Compound	Symmetry	System	experiment	Functional	Remark	Result
rhombohedral Al2 Ga1 S6 Sc1	R3	-	-	HSE06	-	computed min. direct gap 2.652 eV
rhombohedral N8 Nb3 Ti4 Zr1	R3m	under an applied pressure of 10 GPa	-	r2SCAN	-	lattice parameter a 3.031 Å; unit-cell parameter c 60.03 Å; crystallographic density D_x 7.024 g/cm³; average nearest-neighbor distance 2.127 Å; distance from niobium to the closest atom in its first coordination shell 2.180 Å; largest Nb–ligand distance in the first coordination shell 2.195 Å
rhombohedral C1 Mo1 N1 Zr1	R3m	-	-	PBE	-	min. optical phonon freq. at Γ (imag. as negative) 141.5 cm^-1
KBBF (KBe2BO3F2)	R32	-	refractive index 1.4044 (at 400 nm, along c), size of the birefringence 0.088 (at 400 nm, optically negative)	PBE	-	min. optical phonon freq. at Γ (imag. as negative) 80.20 cm^-1; relative permittivity ε_r (electronic contribution, averaged over directions) 2.159; polarization-averaged long-wavelength refractive index 1.470; signed birefringence (n_ε − n_ω) -0.091
CaPbHf2O6	P4/mmm	on the lattice of CaPbTi2O6	-	PBE	doubtful	harmonic average of the effective mass of holes over crystal directions 1.752 m0
MoB	I41/amd	+2% uniaxial strain along [110]	unstrained MoB (I41/amd): volume 10.23 Å³/atom (diffraction)	PET-MAD-S 1.6 (machine-learned potential)	-	mean atomic volume 10.4 A^3/atom
rhombohedral Cu1 F12 Li6 V1	R-3	-	-	PBE+U	-	mean atomic volume 11.0 A^3/atom
tetragonal Ba3 O7 V2	I4/mmm	-	-	PBE	-	computed bandgap energy 0.00 eV
tetragonal GeO2 (germanium dioxide)	P41212	-	GeO2 (P42/mnm): volume 9.22 Å³/atom (diffraction)	WC	-	mean atomic volume 13.9 A^3/atom
monoclinic Al2 As2 B1 Sb1	Cm	-	-	MACE-MPA-0+D3(BJ) (machine-learned potential)	-	min. optical phonon freq. at Γ (imag. as negative) 78.01 cm^-1
tetragonal NbO2 (niobium dioxide)	I41/a	uniaxial [001] strain of -0.8%	NbO2 (distorted rutile (low-temperature tetragonal), I41/a): band gap 0.57 eV (film, 20 nm, FTIR reflectance and transmittance)	LDA	doubtful: the gap is so narrow that the bands may be crossed or inverted	computed bandgap energy 0.11 eV
simple cubic antimony	-	-	volume 31.55 Å³/atom (diffraction)	optB88-vdW	-	mean atomic volume 31.7 A^3/atom